First-principles data

formula	space group	system	functional	result	measured
monoclinic GaAl$_2$B$_2$N$_5$	Cm	under uniaxial strain of -2% in the [001] direction	PBEsol	m$_e$* 0.45 m_0	-
TiAs	Fm-3m	-1.5% biaxial strain in the (001) plane	LDA	calculated bandgap energy 0.00 eV	unstrained TiAs (P63/mmc): band gap 0 eV (metallic, no gap)